According to r²SCAN, ordered Mg0.6Zn0.4O (Immm) (at p = 2 GPa) has a lattice constant a of 2.984 Å, a lattice constant b of 4.210 Å, a lattice constant c of 14.90 Å, a density of 5.034 g/cm³, a mean distance to the nearest neighbour of 2.090 Å and a shortest distance from Zn to its first shell of neighbours of 2.105 Å.
At the r²SCAN+rVV10 level, Sn2As2Te5 (P-3m1) (under biaxial strain of -2% in the (0001) plane) shows a lattice constant a of 4.143 Å, a lattice constant c of 17.70 Å, a density of 6.472 g/cm³, a mean distance to the nearest neighbour of 2.954 Å, a shortest distance from Te to its first shell of neighbours of 2.820 Å and a longest distance from Te to its first shell of neighbours of 3.111 Å.
At the r²SCAN level, ScRhTe (F-43m) shows a lattice constant a of 6.276 Å, a density of 7.401 g/cm³ and a mean distance to the nearest neighbour of 2.718 Å.
At the r²SCAN level, La2Pd2PBiO2 (P4mm) (at p = 10 GPa) shows a lattice constant a of 4.176 Å, a lattice constant c of 8.188 Å, a density of 8.867 g/cm³, a mean distance to the nearest neighbour of 2.397 Å, a shortest distance from La to its first shell of neighbours of 2.347 Å and a longest distance from La to its first shell of neighbours of 2.391 Å.
According to HSE06, ordered BaCaSi0.5Ge0.5S4 (Pm) has a lattice constant a of 6.624 Å, a lattice constant b of 6.737 Å, a lattice constant c of 8.371 Å, a density of 3.323 g/cm³, a mean distance to the nearest neighbour of 2.387 Å and a β of the conventional cell of 107.7 °.
When SO2 (Aea2) is measured, a = 6.07, b = 5.94, c = 6.14 Å (143 K, diffraction, on the paper's own axes). When SO2 (phase not stated) at ambient pressure is measured, the density is 1.928 g/cm³ (82 K). According to HSE06+D3, SO2 (Aea2) (at p = 3 GPa) has a lattice constant a of 5.717 Å, a lattice constant b of 5.592 Å, a lattice constant c of 5.731 Å, a density of 2.322 g/cm³, a mean distance to the nearest neighbour of 1.423 Å and a shortest distance from S to its first shell of neighbours of 1.423 Å.
At the r²SCAN level, MgPt2In (I4/mmm) (+3% biaxial strain in the (001) plane) shows a lattice constant a of 4.308 Å, a lattice constant c of 7.222 Å, a density of 13.11 g/cm³, a mean distance to the nearest neighbour of 2.811 Å, a shortest distance from Mg to its first shell of neighbours of 2.811 Å and a longest distance from Mg to its first shell of neighbours of 3.046 Å.
According to r²SCAN, Sn6Cu3NiCo2 (R-3) (at p = 4 GPa) has a lattice constant a of 6.870 Å, a lattice constant c of 15.01 Å, a density of 8.767 g/cm³, a mean distance to the nearest neighbour of 2.525 Å, a shortest distance from Sn to its first shell of neighbours of 2.553 Å and a longest distance from Sn to its first shell of neighbours of 2.671 Å.
According to r²SCAN, TiNbZn2 (P4/mmm) has a lattice constant a of 3.982 Å, a lattice constant c of 3.903 Å, a density of 7.287 g/cm³ and a mean distance to the nearest neighbour of 2.788 Å.
According to r²SCAN, SnIn (I41/amd) has a lattice constant a of 4.916 Å, a lattice constant c of 8.884 Å, a density of 7.225 g/cm³ and a mean distance to the nearest neighbour of 3.313 Å.
At the r²SCAN level, Cs2P2SO5 (Imm2) shows a lattice constant a of 6.795 Å, a lattice constant b of 8.550 Å, a lattice constant c of 8.177 Å, a density of 3.075 g/cm³, a mean distance to the nearest neighbour of 1.940 Å and a shortest distance from S to its first shell of neighbours of 2.138 Å.
According to r²SCAN, ordered Mg0.25Zn0.25Cd0.5Te (Cm) has a lattice constant a of 15.08 Å, a lattice constant b of 4.531 Å, a lattice constant c of 7.871 Å, a density of 5.171 g/cm³, a mean distance to the nearest neighbour of 2.734 Å and a β of the conventional cell of 99.89 °.
According to r²SCAN, WGeSi (Cmmm) has a lattice constant a of 4.625 Å, a lattice constant b of 7.988 Å, a lattice constant c of 4.623 Å, a density of 11.07 g/cm³ and a mean distance to the nearest neighbour of 2.622 Å.
At the r²SCAN level, Pb2SrCs2Se4 (C2/m) shows a lattice constant a of 19.09 Å, a lattice constant b of 4.357 Å, a lattice constant c of 9.075 Å, a density of 5.388 g/cm³, a mean distance to the nearest neighbour of 2.994 Å and a β of the conventional cell of 117.7 °.
In experiments on GeTe (R3m), a = 4.162, c = 10.672 Å (polycrystal, 295 K, XRD) and the density is 6.19 g/cm³ (rhombohedral). According to r²SCAN, alpha-GeTe (R3m) has a lattice constant a of 4.187 Å, a lattice constant c of 11.01 Å, a density of 5.965 g/cm³, a mean distance to the nearest neighbour of 2.816 Å, a shortest distance from Ge to its first shell of neighbours of 2.816 Å and a longest distance from Ge to its first shell of neighbours of 3.287 Å.
According to GGA-PBEsol, ScLuO2 (R-3m) has a lattice constant a of 3.451 Å, a lattice constant c of 18.13 Å, a density of 6.709 g/cm³ and a mean distance to the nearest neighbour of 2.063 Å.